Calculated properties

We ran rev-vdW-DF2 on α-PbO (P4/nmm) and found that its V/N is 20.5 Å^3/atom. When it is measured, the volume is 19.88 Å³/atom (300 K, diffraction).
When CrTiNbN3 (chromium titanium niobium nitride) (P3m1, no. 156) is calculated with DFT (PBEsol), the V/N is 9.4 Å^3/atom.
When Cu4PdNiSn2 intermetallic (Pmm2, no. 25) (-2% equibiaxial strain in (001)) is calculated with DFT (PBEsol), the V/N is 13.7 Å^3/atom.
We ran rigid-ion Morse (force field) on Ba2ZrTiO6 (barium zirconium titanium oxide) (P4/mmm, no. 123) and found that its V/N is 13.9 Å^3/atom.
When In4GaP3Sb2 (R3m) (-3% biaxial strain in the (11-20) plane) is calculated with WC, the V/N is 27.4 Å^3/atom.
When ordered Sn0.5Si0.5C (P-4m2, no. 115) is calculated with DFT-LDA, the V/N is 12.6 Å^3/atom.
When Sn5Si9 (tin silicide) (R3m, no. 160) is calculated with DFT (PBE), the V/N is 25.9 Å^3/atom.
We ran DFT (PBEsol) on rocksalt SbSc (Fm-3m, no. 225) and found that its V/N is 24.5 Å^3/atom. As measured, it has a volume of 24.87 Å³/atom (diffraction).
We ran rev-vdW-DF2 on h-BN (-1% axial strain in the [1-100] direction) and found that its V/N is 8.9 Å^3/atom. As measured, unstrained BN (P63/mmc) has a volume of 9.04 Å³/atom (diffraction).
When Sc2InGaO6 (P-3m1) (-1% biaxial strain in the (0001) plane) is calculated with DFT-LDA, the V/N is 11.6 Å^3/atom.
When Tl2LiSbI6 (Fm-3m) is calculated with PET-OMat-S (machine-learned potential), the V/N is 41.7 Å^3/atom.
We ran DFT-LDA on scheelite GeHfO4 and found that its V/N is 10.0 Å^3/atom. Experimentally, it has a volume of 10.34 Å³/atom (diffraction).
We ran PET-MAD-S 1.6 (machine-learned potential) on alpha-Li2O and found that its V/N is 8.0 Å^3/atom. Experimentally, it has a volume of 8.23 Å³/atom (diffraction).
We ran DFT (PBEsol) on TiNbO4 (Cmmm) and found that its V/N is 11.0 Å^3/atom.
We ran DFT-LDA on Ag2Se (silver selenide) (P2_12_12_1, no. 19) (-1.5% equibiaxial strain in (001)) (remark: doubtful: it relaxed to a cell whose proportions differ from the given one's by over 8%) and found that its V/N is 18.6 Å^3/atom. Experimentally, unstrained Ag2Se (P212121) has a volume of 19.86 Å³/atom (290 K, diffraction).
We ran RPBE on B2Te5 (I4/m) and found that its V/N is 30.6 Å^3/atom.
When ordered Sn0.125Si0.875 (R3, no. 146) is calculated with GFN1-xTB (tight binding), the V/N is 20.5 Å^3/atom.
When Al2PAs (R3m) (+1% biaxial strain in the (0001) plane) is calculated with DFT (PBEsol), the V/N is 22.0 Å^3/atom.
When Zr2HfO6 (zirconium hafnium oxide) (Immm, no. 71) is calculated with DFT (PBE), the V/N is 11.2 Å^3/atom.
We ran MACE-MPA-0 (machine-learned potential) on TaTiPd2Si4 (tantalum titanium palladium silicide) (Pm, no. 6) and found that its V/N is 14.8 Å^3/atom.
When TaW2Mo2C5 (tantalum tungsten molybdenum carbide) (P3m1, no. 156) is calculated with r2SCAN meta-GGA, the V/N is 10.6 Å^3/atom.
When Ge4SiSn (P3m1, no. 156) is calculated with DFT (PBEsol), the V/N is 24.1 Å^3/atom.
When B20 AlPt is calculated with EAM (force field), the V/N is 15.3 Å^3/atom.
We ran rVV10 on AlB2N3 (P3m1, no. 156) and found that its V/N is 9.1 Å^3/atom.
When Ni2Cu5 intermetallic (C2/m, no. 12) (-2% equibiaxial strain in (001)) is calculated with EAM (force field), the V/N is 11.5 Å^3/atom.
We ran MACE-MPA-0 (machine-learned potential) on CsRbHfF6 (cesium rubidium hafnium fluoride) (P3m1, no. 156) (+3% axial strain in the [11-20] direction) and found that its V/N is 20.2 Å^3/atom.
We ran SevenNet-0 (machine-learned potential) on Pd2Fe3 intermetallic (I4/mmm, no. 139) and found that its V/N is 12.6 Å^3/atom.
When SrCoTeO2 (P4/mmm) is calculated with DFT (PBE), the V/N is 18.1 Å^3/atom.
We ran r2SCAN meta-GGA on InPb2NbO6 (indium lead niobium oxide) (P4/mmm, no. 123) and found that its V/N is 13.9 Å^3/atom.
We ran SevenNet-l3i5 (machine-learned potential) on Eu2STe (P4/mmm) and found that its V/N is 30.9 Å^3/atom.
We ran PET-OMat-S (machine-learned potential) on PtPdNi2Si4 (platinum palladium nickel silicide) (Pm, no. 6) (+1.2% equibiaxial strain in (100)) and found that its V/N is 13.8 Å^3/atom.
We ran DFT-LDA on CoFe (P-6m2) (+2% uniaxial strain along [0001]) (remark: doubtful) and found that its V/N is 9.7 Å^3/atom. In the lab, unstrained CoFe (Pm-3m) shows a volume of 11.66 Å³/atom (diffraction).